Simulation summary

* ZrTi3S4Se4 (Cm): HISS theoretical band gap 0.73 eV
* Sc4Te3SeCl4 (No. 42): r2SCAN+D3(BJ) (remark: doubtful) hole effective mass mh* harmonically averaged over directions 0.388 m0
* IrPS3Se (C2/m), sheet, 1 layer: rev-vdW-DF2 electron affinity (EA) 4.33 eV
* ZnInAsTe (No. 160), (11-20) slab, 10.7 Å thick layer: HSEsol+SOC electron affinity (EA) 4.03 eV
* MgLa2O4 (Cmce), (110) surface, 5.0 Å film: r2SCAN meta-GGA ionization potential (IP) 4.51 eV
* ZrS2 (No. 12), neutral point defect Va_S (site 2 of 3), 36-atom simulation cell, S-rich chemical potentials: SevenNet-0 (machine-learned potential) E_f 1.82 eV
* VMo3Ga2C2 (No. 156): r2SCAN meta-GGA theoretical band gap 0.00 eV
* CuFeSb, (100) surface slab, around 8 angstroms thick, outermost copper swapped out for silver: DFT (PBEsol) net spin moment 0.75 μB per atom
* ScAl2B3N6 (No. 8), neutral point defect Va_B (site 2 of 3), 36-atom host supercell, chemical potentials taken from the elemental phases: r2SCAN meta-GGA E_f 4.11 eV
* ScV2Ga4 (I4/mmm): HLE17 DOS near EF (about ±0.2 eV) 0.560 states/eV per atom
* Hf4AlP (No. 124): r2SCAN+SOC DOS near EF (about ±0.4 eV) 0.569 states/eV per atom
* Ga2Al3N5 (No. 119), point defect Pb_Al (site 1 of 2), site fraction 1/15: HISS theoretical maximum gap around the Fermi energy 2.762 eV, theoretical HOMO-LUMO gap 1.311 eV, net spin magnetisation per cell 1 μB, largest on-site spin moment 0.178 μB; vs experiment: Ga2Al3N5 (alloy, P63mc): band gap = 5.0 eV (film, 10 K, band-edge photoluminescence peak)